Calculated properties

Calculations on Cu6Mn2S5 in Cc with DFT (r2SCAN) yield a maximum magnetic moment on an individual atom of 4.11 Bohr magnetons, a magnetization of 0.00 T and a ferromagnetic stabilization energy relative to the lowest competing magnetic order of -143 meV per magnetic atom.
With r²SCAN+U, we obtain for Na2MgMnF6 (sodium magnesium manganese fluoride) in R3 (remark: the magnetic order is undecided) a maximum magnetic moment on an individual atom of 4.24 Bohr magnetons, a magnetization of 0.48 T and a ferromagnetic stabilization energy relative to the lowest competing magnetic order of 0.0 meV per magnetic atom.
Calculations on VCoSi (vanadium cobalt silicide) in P-62m with DFT (r2SCAN) yield a maximum magnetic moment on an individual atom of 0.82 Bohr magnetons, a magnetization of 0.45 T, a modulus of the electron spin polarization P(E_F) of 24 % and a ferromagnetic stabilization energy relative to the lowest competing magnetic order of 5 meV per magnetic atom.
Calculations on the Mn-Ni-Sn compound MnNiSn in F-43m with DFT (r2SCAN) yield a maximum magnetic moment on an individual atom of 3.83 Bohr magnetons, a magnetization of 0.85 T, a modulus of the electron spin polarization P(E_F) of 17 % and a ferromagnetic stabilization energy relative to the lowest competing magnetic order of 86 meV per magnetic atom.
With DFT (r2SCAN), we obtain for CuMn2Te3 (copper manganese telluride) in Imm2 a maximum magnetic moment on an individual atom of 4.31 Bohr magnetons, a magnetization of 0.60 T, a modulus of the electron spin polarization P(E_F) of 100 % and a ferromagnetic stabilization energy relative to the lowest competing magnetic order of 34 meV per magnetic atom.
With DFT (r2SCAN), we obtain for Mn5Fe2H12 (manganese iron hydride) in R3 a maximum magnetic moment on an individual atom of 3.71 Bohr magnetons, a magnetization of 0.39 T, a modulus of the electron spin polarization P(E_F) of 19 % and a ferromagnetic stabilization energy relative to the lowest competing magnetic order of -110 meV per magnetic atom.
With DFT (r2SCAN), we obtain for trimanganese silicide in I4/mmm a maximum magnetic moment on an individual atom of 3.33 Bohr magnetons, a magnetization of 0.26 T, a modulus of the electron spin polarization P(E_F) of 77 % and a ferromagnetic stabilization energy relative to the lowest competing magnetic order of -159 meV per magnetic atom. When Mn3Si (Heusler type, Fm-3m) is measured, the ordered moment is 2 μB (for Mn, Mn I site, approximate).
With DFT (r2SCAN), we obtain for V2PdAu2N in P-3m1 a maximum magnetic moment on an individual atom of 0.50 Bohr magnetons, a magnetization of 0.00 T, a modulus of the electron spin polarization P(E_F) of 0.00 % and a ferromagnetic stabilization energy relative to the lowest competing magnetic order of -4.3 meV per magnetic atom.
With r²SCAN+rVV10, we obtain for CaYbSi (calcium ytterbium silicide) in F-43m (remark: the magnetic order is undecided) a maximum magnetic moment on an individual atom of 0.14 Bohr magnetons, a magnetization of 0.01 T and a ferromagnetic stabilization energy relative to the lowest competing magnetic order of 1 meV per magnetic atom.
With DFT (r2SCAN), we obtain for TiRu2O6 (titanium ruthenium oxide) in P2_1/c a maximum magnetic moment on an individual atom of 0.92 Bohr magnetons, a magnetization of 0.00 T, a modulus of the electron spin polarization P(E_F) of 0.00 % and a ferromagnetic stabilization energy relative to the lowest competing magnetic order of -97 meV per magnetic atom.
With r²SCAN+U, we obtain for Gd2CuTiO6 (gadolinium copper titanium oxide) in P2_1/c a maximum magnetic moment on an individual atom of 6.86 Bohr magnetons, a magnetization of 0.00 T and a ferromagnetic stabilization energy relative to the lowest competing magnetic order of -4 meV per magnetic atom.
Calculations on Y4Cr2NbSbO14 in C2/m with r²SCAN+U (remark: the magnetic order is undecided) yield a maximum magnetic moment on an individual atom of 2.41 Bohr magnetons and a ferromagnetic stabilization energy relative to the lowest competing magnetic order of 0.0 meV per magnetic atom.
Calculations on Ce3Be3Cr2O12 (cerium beryllium chromium oxide) in Ia-3d with r²SCAN+U yield a maximum magnetic moment on an individual atom of 2.38 Bohr magnetons, a magnetization of 0.33 T and a ferromagnetic stabilization energy relative to the lowest competing magnetic order of 4 meV per magnetic atom.
With DFT (r2SCAN), we obtain for the Fe-Co-Ni compound FeCo4Ni in P-6 a maximum magnetic moment on an individual atom of 2.87 Bohr magnetons, a magnetization of 1.87 T, a modulus of the electron spin polarization P(E_F) of 74 % and a ferromagnetic stabilization energy relative to the lowest competing magnetic order of 125 meV per magnetic atom.
With DFT (r2SCAN), we obtain for the Ba-Mn-Sn compound BaMn2Sn2 in I4/mmm a maximum magnetic moment on an individual atom of 4.15 Bohr magnetons, a magnetization of 0.00 T, a modulus of the electron spin polarization P(E_F) of 0.00 % and a ferromagnetic stabilization energy relative to the lowest competing magnetic order of -93 meV per magnetic atom.
Calculations on CsRbNi2Cr3O12 in P2_13 with r²SCAN+U (remark: the magnetic order is undecided) yield a maximum magnetic moment on an individual atom of 1.70 Bohr magnetons, a magnetization of 0.04 T and a ferromagnetic stabilization energy relative to the lowest competing magnetic order of -1 meV per magnetic atom.
Calculations on patronite VS4 in C2/c with r²SCAN+rVV10 yield a maximum magnetic moment on an individual atom of 0.96 Bohr magnetons, a magnetization of 0.00 T and a ferromagnetic stabilization energy relative to the lowest competing magnetic order of -117 meV per magnetic atom.
Calculations on copper manganese arsenide in Pnma with DFT (r2SCAN) yield a maximum magnetic moment on an individual atom of 4.03 Bohr magnetons, a magnetization of 0.00 T and a ferromagnetic stabilization energy relative to the lowest competing magnetic order of -242 meV per magnetic atom. In experiments on MnCuAs (Pnma), the ordered moment is 4.3 μB (for Mn, give or take 0.2, at 6 K, by neutron diffraction, on a single crystal of Cu₀.₉₈Mn₀.₉₆As).
Calculations on K3Ni2SbO6 in P6_322 with r²SCAN+U yield a maximum magnetic moment on an individual atom of 1.71 Bohr magnetons, a magnetization of 0.00 T and a ferromagnetic stabilization energy relative to the lowest competing magnetic order of -1 meV per magnetic atom.
Calculations on FeCo3Ni2 in P-62m with DFT (r2SCAN) yield a maximum magnetic moment on an individual atom of 2.93 Bohr magnetons, a magnetization of 1.69 T, a modulus of the electron spin polarization P(E_F) of 66 % and a ferromagnetic stabilization energy relative to the lowest competing magnetic order of 118 meV per magnetic atom.
With DFT (r2SCAN), we obtain for Ti2MnCo3Sb3 (titanium manganese cobalt antimonide) in Imm2 (remark: the magnetic order is undecided) a maximum magnetic moment on an individual atom of 3.73 Bohr magnetons, a magnetization of 0.23 T, a modulus of the electron spin polarization P(E_F) of 100 % and a ferromagnetic stabilization energy relative to the lowest competing magnetic order of 3 meV per magnetic atom.
Calculations on Cu5NiGa2S8 (copper nickel gallium sulfide) in Imm2 with DFT (r2SCAN) yield a maximum magnetic moment on an individual atom of 0.80 Bohr magnetons, a magnetization of 0.00 T, a modulus of the electron spin polarization P(E_F) of 0.00 % and a ferromagnetic stabilization energy relative to the lowest competing magnetic order of -36 meV per magnetic atom.
With r²SCAN+U, we obtain for MnMo2O4 in Fd-3m (remark: the magnetic order is undecided) a maximum magnetic moment on an individual atom of 4.08 Bohr magnetons, a magnetization of 0.00 T and a ferromagnetic stabilization energy relative to the lowest competing magnetic order of -138 meV per magnetic atom.
Calculations on the Li-Co-Cu compound LiCoCu2 in P-6m2 with DFT (r2SCAN) (remark: the magnetic order is undecided) yield a maximum magnetic moment on an individual atom of 1.90 Bohr magnetons, a magnetization of 0.00 T, a modulus of the electron spin polarization P(E_F) of 0.00 % and a ferromagnetic stabilization energy relative to the lowest competing magnetic order of -2 meV per magnetic atom.